How well do first-principles methods describe Ca2Si5N8 (Cc)?

Band gap. Calculations give 5.40 eV with G0W0 from r²SCAN, 4.67 eV with HSE06, 5.40 eV with GW (G0W0 from r²SCAN), 3.73 eV with r²SCAN+rVV10, 5.51 eV with an optimally tuned hybrid, 3.80 eV with r2SCAN and 5.59 eV with DD-r²SCANH. In the lab it is 4.96 eV (monoclinic, powder, diffuse reflection spectroscopy).